DFT results

Within r2SCAN+D4, Al2GaN3 in No. 3 is found to have a calculated widest gap in the density of states around EF of 3.828 eV and a calculated energy separation between the highest filled and lowest empty states of 3.828 eV. In the lab, Al2GaN3 (alloy, P63mc) shows a band gap of 4.87 eV (film, optical transmittance and reflectance). The (100) surface of TiMoCu2 in Pmn21 (6.6 Å film) was studied in DFT (PBE), where its average nearest-neighbour interatomic distance equals 2.512 Å, its extent of the slab's atomic coordinates along the surface normal equals 4.501 Å and its minimum nearest-neighbour distance equals 2.410 Å. Al2NiRu in No. 123 was studied in DFT (PBEsol), where its density of electronic states g(E) within roughly 0.4 eV on either side of the Fermi level equals 0.367 states/eV per atom. Within DFT-LDA, a neutral N-site vacancy (site 2 of 4) in MoTiN2 in No. 156 (32-site supercell, all Δμ = 0 relative to the elemental phases) (remark: doubtful: it includes the strain energy of another functional's geometry) is found to have a formation energy E_f of 2.8 eV.